Simulation summary

compound  space group  theory  average volume per atom [Å^3/atom]  expt.
IrSn4  Ccce, no. 68  PET-OMat-S (machine-learned potential)  23.7  IrSn4 (I41/acd): volume 22.66 Å³/atom (diffraction)
In2Ga3As4Sb  Cm  DFT (PBEsol)  26.0  -
WMoSi4  C2/m, no. 12  DFT (LDA)  13.2  -
Cd4Te3Se  P63mc  DFT (PBEsol)  33.2  -
CuPt-type InGaP2  -  DFT (PBEsol)  22.7  -
tetragonal strontium titanium trioxide  -  DFT (PBE)  12.3  volume 11.84 Å³/atom (diffraction)
Pb2Cd2SeS3  I4/mmm  DFT (LDA)  22.7  -
ferroelectric orthorhombic zirconium(IV) oxide  -  MACE-MPA-0 (machine-learned potential)  11.8  volume 11.28 Å³/atom (diffraction)
Mg3ZnSe4  P-43m  PET-OMAD-S (machine-learned potential)  25.2  -
ZrNb2  Fmmm  DFT (PBE)  19.6  -
YSc2InGa2N6  Cm, no. 8  PET-OMat-S (machine-learned potential)  11.9  -
hcp rhenium  -  SevenNet-l3i5 (machine-learned potential)  15.1  volume 14.71 Å³/atom (diffraction)